{"formula": "klockmannite CuSe", "sg": "P63/mmc", "case": "started as P63/mmc", "xc": "PBE+D3", "density of states within about 0.4 eV of the Fermi level [states/eV per atom]": 0.370}
{"formula": "hexagonal zirconium mononitride", "sg": "P6₃/mmc, no. 194", "case": "-1.5% biaxial strain in the (11-20) plane", "xc": "DFT (LDA)", "volume [Å³/atom]": 11.4, "experiment": "unstrained ZrN (Fm-3m): volume 11.99 Å³/atom (diffraction)"}
{"formula": "monoclinic Hg₂ZnTe₃", "sg": "C2, no. 5", "case": "+2% biaxial strain in the (001) plane, other dimensions held", "xc": "DFT (LDA)", "remark": "doubtful", "electron effective mass [m_e]": 0.23}
{"formula": "HfWZr2Si4", "sg": "Pm", "xc": "PET-OMat-S (machine-learned potential)", "remark": "without LO-TO splitting", "highest zone-center phonon [cm-1]": 404}
{"formula": "Zn5S2Se2Te", "sg": "I-4m2", "xc": "WC", "computed band gap [eV]": 1.04}
{"formula": "rock-salt titanium monocarbide", "sg": "Fm3̄m, no. 225", "xc": "DFT-PBEsol", "density of states at the Fermi level [states/eV per atom]": 0.153, "mean Fermi velocity [10⁵ m/s]": 5.573}
{"formula": "shandite (Ni₃Pb₂S₂)", "case": "+2% biaxial strain in the (0001) plane", "xc": "TPSS", "computed band gap [eV]": 0.00}
{"formula": "orthorhombic ordered Ge₀.₅Si₀.₅O₂", "sg": "Cmmm, no. 65", "case": "+0.8% uniaxial strain along [100]", "xc": "PET-OMAD-S (machine-learned potential)", "volume [Å³/atom]": 8.7}
{"formula": "rock-salt strontium telluride", "case": "-0.8% biaxial strain in the (001) plane", "xc": "DFT-PBEsol", "hole mass (harmonic mean over directions) [m_e]": 0.324, "energy relative to the unstrained cell [meV/atom]": 1.387, "mean in-plane stress, positive in tension [GPa]": -0.806}
{"formula": "WSeTe", "sg": "P-6m2", "xc": "rev-vdW-DF2", "lattice constant a [Å]": 3.415, "lattice constant c [Å]": 13.62, "density [g/cm³]": 9.428, "mean distance to the nearest neighbour [Å]": 2.644, "shortest distance from Se to its first shell of neighbours [Å]": 2.570, "longest distance from Se to its first shell of neighbours [Å]": 2.570}
{"formula": "tetragonal Pt₃Zn₂Al", "sg": "P4/mmm, no. 123", "xc": "PW91", "remark": "doubtful: it includes the strain energy of another functional's geometry", "formation energy [eV/atom]": -0.72}
{"formula": "monoclinic HfSn₂SiO₈", "sg": "P2/m, no. 10", "xc": "DFT-PBEsol", "volume [Å³/atom]": 11.1}